Computed values

formula & space group & case & method & volume [Å3/atom] & measured \\
\hline
Sc2BiS & R-3m & - & r²SCAN & 21.9 & - \\
Zn2Si2SbAs3 & C2 & - & r2SCAN+rVV10 & 22.6 & - \\
V2WMo & F-43m & - & r²SCAN & 14.5 & - \\
Hf2ZnN & P6_3/mmc & treated as non-magnetic & r²SCAN & 15.5 & - \\
Sr2YIrO6 & P21/c & - & r²SCAN & 13.7 & - \\
Pt2Te & P6_3/mmc & - & r2SCAN+rVV10 & 19.3 & - \\
ZrMo7 & Im-3m & - & r²SCAN & 16.2 & - \\
In2AlSb3 & I-4m2 & - & r²SCAN & 33.1 & - \\
BaCa2(AsO4)2 & R-3m & - & HSE06 & 13.6 & - \\
PdAs2 & Pa-3 & - & r²SCAN & 18.3 & volume = 17.87 Å³/atom (diffraction) \\
open-framework Si (Si24) & Cmcm & - & r²SCAN & 21.7 & Si (Fd-3m): volume = 20.02 Å³/atom (300 K, diffraction) \\
CuZnW2O8 & P1 & - & r²SCAN & 11.0 & - \\
WMo2O6 & P2_1/c & - & r2SCANh & 10.9 & - \\
Ca2Pt8Si & Amm2 & - & r²SCAN & 18.1 & - \\
Ca3PdZn2 & Pnma & - & r²SCAN & 26.0 & - \\
Sr4RhPd & C2/c & - & r²SCAN & 33.2 & - \\
MgCr2Nb2S8 & Imm2 & - & r²SCAN & 19.7 & - \\
LaRuGe2 & P2_1/m & - & r²SCAN & 20.8 & - \\
Al2SiTe & I-42d & - & HSEsol & 25.9 & - \\
α-Al4SiC4 & - & - & r2SCANh & 11.1 & volume = 11.20 Å³/atom (298 K, diffraction) \\
CaCu6Ge2 & R-3m & - & r²SCAN & 15.6 & - \\
Ti6In2O & C2/m & - & GGA-PBEsol & 15.7 & - \\
TiVO3 & R3c & - & r²SCAN & 10.2 & - \\
Ag2GaBSe4 & I-4 & - & r²SCAN & 22.0 & - \\